r²SCAN run on C3As4 (space group P-43m) finished: volume = 13.6 Å³/atom
r²SCAN run on OsTi15S32 (space group Cm) finished: volume = 19.6 Å³/atom
PBEsol run on Pd2CaAs (space group Pnma) finished: volume = 18.0 Å³/atom
r²SCAN+rVV10 run on Rh2Nb4Te13 (space group C2/m) finished: volume = 28.0 Å³/atom
r²SCAN+U run on VSbO5 (space group C2/c) finished: volume = 14.4 Å³/atom
r²SCAN+rVV10 run on Ca2Ga2O5 (space group Ima2) finished: volume = 12.0 Å³/atom
r²SCAN run on Sc6Al2O (space group P-3m1) finished: volume = 19.1 Å³/atom
r²SCAN+rVV10 run on LiI (space group P63mc) finished: volume = 32.1 Å³/atom; vs experiment: LiI (Fm-3m): volume = 27.00 Å³/atom (diffraction)
r²SCAN run on PtGeS (space group Pca21) finished: volume = 17.1 Å³/atom
r²SCAN run on yttrium disulfide (space group C2/m) finished: volume = 23.0 Å³/atom
r²SCAN run on Pt5Co (space group P4/mmm) finished: volume = 14.7 Å³/atom
r²SCAN run on YIrO4 (space group P21/c) finished: volume = 11.5 Å³/atom
r²SCAN+rVV10 run on PdBa2Si (space group R3m) finished: volume = 37.2 Å³/atom
HSE06+D3 run on Zn4TeS3 (space group P-43m) finished: volume = 21.1 Å³/atom
PBEsol run on SnScO (space group P4/nmm) finished: volume = 17.1 Å³/atom
r²SCAN run on Sr4Mo3O10 (space group I4/mmm) finished: volume = 13.3 Å³/atom
HSE06 run on Ti4CaSr3O12 (space group P4/mmm) finished: volume = 11.7 Å³/atom
r²SCAN+rVV10 run on V5RbSe8 (space group C2/m) finished: volume = 21.1 Å³/atom
HSEsol run on Zn12HgMg3Te16 (space group I-4m2) finished: volume = 29.2 Å³/atom
r²SCAN run on YTa44B90 (space group C2/m) finished: volume = 9.2 Å³/atom
r²SCAN run on Ga2SrGe2O8 (space group C2/c) finished: volume = 15.0 Å³/atom; vs experiment: Ga2SrGe2O8 (P21/c): volume = 14.68 Å³/atom (diffraction)
HSE06 run on AlGa2InO6 (space group C2/c) finished: volume = 11.0 Å³/atom
r²SCAN+rVV10 run on GeI2Br (space group C2/m) finished: volume = 40.0 Å³/atom
r²SCAN run on WGdGe (space group P4/nmm) finished: volume = 20.2 Å³/atom